1. Al3AuTa2 (space group P6_3/mmc): DFT-r2SCAN mean ε2 over 800–2500 nm (interband only, no Drude term) 36
2. BiInBa2Sb (space group P2_1/m): r2SCAN+rVV10 volume 39.2 Å³/atom
3. Rb3Mg2CdF9 (space group P-3m1): DFT-r2SCAN density-of-states mass of conduction electrons 0.62 m0, effective DOS N_c (T = 300 K) 1.2e+19 cm^-3, energy separation to the next conduction band 3.17 eV, hole effective mass 7.3 m0, density of states effective mass of holes 15 m0, effective valence band density of states (300 K) 1.5e+21 cm^-3
4. Au2Y3Si3 (space group Cmcm): DFT-r2SCAN (remark: metallic, and in good metals electrons carry most of the heat) B/G 1.75, longitudinal wave velocity 4.88 km/s, transverse speed of sound 2.78 km/s, average sound velocity 3.09 km/s, Debye temperature 338 K, lower limit of lattice thermal conductivity 0.78 W/m·K
5. LiSrLa3MnO8 (space group Amm2): r2SCAN+U Sr NQCC (absolute value) 8.20 MHz, highest-frequency Sr NQR line 1.28 MHz, main component V_zz of the EFG tensor at Mn 9.05 ×10²¹ V/m², (V_xx − V_yy)/V_zz at the Mn site 0.01, Mn NQCC (absolute value) 72.2 MHz, highest-frequency Mn NQR line 21.7 MHz
6. AuAsP2O8 (space group C2/m): DFT-r2SCAN volume 13.7 Å³/atom
7. Al4PdRh (space group C2/m): DFT-r2SCAN DOS(E_F) 0.16 per eV per atom
8. platinum ditelluride (space group Pnma): DFT-HSE06 calculated E_g^SOC 0.00 eV; vs lab value: PtTe2 (layered 1T, P-3m1): band gap = 0.5 eV (monolayer, scanning tunneling spectroscopy)
9. AgH2F6 (space group C2/m): r2SCAN+rVV10 volume 11.3 Å³/atom
10. BiNiAs (space group P2_1/c): DFT-r2SCAN 3d-projected electron count per Ni site in the occupied bands 8.8, band center ε_3d − E_F of occupied Ni states -2.43 eV, 6s-projected electron count per Bi site in the occupied bands 1.9, band center ε_6s − E_F of occupied Bi states -11.10 eV, 6p-projected electron count per Bi site in the occupied bands 3.0, band center ε_6p − E_F of occupied Bi states -3.39 eV
11. UTl4Se5 (space group I4/m): DFT-HSE06 calculated lowest direct bandgap 1.53 eV, calculated E_g^SOC 1.13 eV, calculated min. direct gap (incl. SOC) 1.13 eV
12. LaYI5 (space group P21/m): r2SCAN+rVV10 magnitude of the La spin magnetic moment with spin-orbit coupling 0.18 μ_B, magnitude of the Y spin magnetic moment with spin-orbit coupling 0.20 μ_B